DFT results

tetragonal Cu₆MnWSe₈ (copper manganese tungsten selenide) (P-4m2) was studied in DFT-r2SCAN, where its magnetic polarization J equals 0.10 T and its spin polarization P at the Fermi energy equals 100 %.
hexagonal intermetallic Hf₃NiRh₂Ga₃ (P-62m) was studied in DFT-r2SCAN, where its calculated Eg^SOC equals 0.00 eV.
cubic TaNi₃S₄ (tantalum nickel sulfide) (P-43m) was studied in DFT-r2SCAN, where its average net Bader charge per Ni atom equals 0.46 e, its average net Bader charge per Ta atom equals 1.74 e and its average net Bader charge per S atom equals -0.78 e.
Measurements on C5H9EuN2O8 (C2221) find a volume of 10.75 Å³/atom (296 K, diffraction). Within r2SCAN+rVV10, orthorhombic C₅H₉EuN₂O₈ (C222₁) is found to have an atomic volume of 11 Å³ per atom.